Pt2GeSi [Pmn2_1] by r²SCAN => electron-phonon resistivity at 300 K 27.7 μΩ-cm
platinum iridium germanide (Pt2IrGe) [Fmmm] by PBEsol => electron-phonon resistivity at 300 K 52.2 μΩ-cm
gold arsenide (Au2As) [Immm] by PBEsol => electron-phonon resistivity at 300 K 35.1 μΩ-cm
Ti-Ta-Al compound TiTaAl [P6_3/mmc] by r²SCAN => electron-phonon resistivity at 300 K 32.1 μΩ-cm
hafnium molybdenum nitride (HfMoN2) [P-6] by r²SCAN => electron-phonon resistivity at 300 K 44.2 μΩ-cm
scandium tin nitride (Sc2SnN) [R-3m] by PBEsol => electron-phonon resistivity at 300 K 13.4 μΩ-cm
CaRu2GeP [I4mm] by r²SCAN => electron-phonon resistivity at 300 K 26.7 μΩ-cm
Ba-Cu-In-Sn compound BaCuInSn2 [Imm2], lattice fixed to that of BaPtInSn2 by r²SCAN => electron-phonon resistivity at 300 K 28.4 μΩ-cm
silver lanthanum arsenide (Ag2LaAs2) [P-3m1] by PBEsol => electron-phonon resistivity at 300 K 23.5 μΩ-cm
MoTiSiGe3 [C2] by r²SCAN => electron-phonon resistivity at 300 K 53.9 μΩ-cm
Ni-Ag-Cu compound NiAgCu2 [I-4m2] by PBEsol => electron-phonon resistivity at 300 K 2.7 μΩ-cm
Pt-Pd compound PtPd3 [Pmm2] by PBEsol => electron-phonon resistivity at 300 K 20.1 μΩ-cm
ditantalum carbide [P-31m] by PBEsol => electron-phonon resistivity at 300 K 29.0 μΩ-cm; vs experiment: Ta2C (hexagonal L'3 type, P63/mmc): resistivity 80 μΩ cm
orthorhombic OsB2 [Pmmn], +2% biaxial strain in the (001) plane, other dimensions held by PBEsol => electron-phonon resistivity at 300 K 32.8 μΩ-cm; vs experiment: unstrained OsB2 (orthorhombic, Pmmn): resistivity 36 μΩ cm (ceramic, 300 K, four-probe ac resistivity)
vanadium germanide (V7Ge) [Pm-3] by r²SCAN => electron-phonon resistivity at 300 K 88.2 μΩ-cm
Hf-Cu-Ga compound HfCuGa2 [P4/mmm] by r²SCAN => electron-phonon resistivity at 300 K 14.3 μΩ-cm
titanium cobalt selenide (Ti6CoSe2) [P-62m] by r²SCAN => electron-phonon resistivity at 300 K 53.6 μΩ-cm
Mo-W compound Mo3W5 [Cmmm], lattice fixed to that of Ta3W5 by r²SCAN => electron-phonon resistivity at 300 K 7.3 μΩ-cm
Zr-Nb-Mo-Ru compound ZrNbMoRu [F-43m] by PBEsol => electron-phonon resistivity at 300 K 16.2 μΩ-cm
Sr-Pt-Zn-Mg compound SrPt2ZnMg [I-4m2] by PBEsol => electron-phonon resistivity at 300 K 11.0 μΩ-cm
Co-Au-In compound CoAuIn3 [P3m1], pressure: 6 GPa by PBEsol => electron-phonon resistivity at 300 K 9.3 μΩ-cm
yttrium ruthenium zinc silicide (YRuZnSi2) [I-4m2] by r²SCAN => electron-phonon resistivity at 300 K 54.6 μΩ-cm
scandium aluminum silicide (ScAlSi) [Cmcm] by r²SCAN => electron-phonon resistivity at 300 K 16.4 μΩ-cm
barium lutetium palladium phosphide (BaLuPd2P2) [P-3m1] by r²SCAN => electron-phonon resistivity at 300 K 21.5 μΩ-cm